Q: What does DFT-PBEsol give for YInO3 (R32)?
A: The atomic volume is 13.6 A^3/atom.
In experiments on YInO3 (P63cm), the volume is 13.86 Å³/atom (diffraction).

Q: What does AM05 give for Pb4Ti2Sb2O13 (Imm2)?
A: The calculated largest energy gap near the Fermi level is 1.326 eV and the calculated gap between the highest occupied and lowest unoccupied levels is 1.326 eV.

Task: estimate the SevenNet-0 (machine-learned potential) result for ordered Si0.5Ge2.5N4 (R-3m).
Answer: shear modulus (VRH average) 124.5 GPa, modulus of elasticity (Hill average) 316.5 GPa, highest Gamma-point phonon wavenumber of the calculated cell 789.7 cm⁻¹ and energy of mixing ΔE_mix (reference states: Ge3N4 and Si3N4, both in space group Fd-3m) 9.646 meV atom⁻¹

Task: estimate the DFT-PBEsol result for a neutral carbon monovacancy (V_C) (next to 2 Hf and 4 Ti) in Hf2TiC3 (I4/mmm) (30-atom cell, chemical potentials of the pure elements).
Answer: formation energy 0.65 eV

Task: estimate the DFT (LDA) result for ordered AlP0.5Sb0.5 (P3m1).
Answer: calculated minimum direct band gap 0.219 eV

Q: What does DFT-PBEsol give for Zr5C2N3 (C2/m)?
A: The atomic volume is 12.2 A^3/atom.

Task: estimate the PET-MAD-S 1.6 (machine-learned potential) result for dhcp Pd(0001) surface (P63/mmc) (t_film = 4.5 Å).
Answer: surface energy γ 1.60 J/m²
When Pd (fcc, Fm-3m) is measured, the mean surface energy is 2.1 J/m².

Task: estimate the DFT-PBE result for Zn3GeO4(11-20) surface (R3m) (t_film = 8.5 Å).
Answer: E_vac − E_CBM 4.54 eV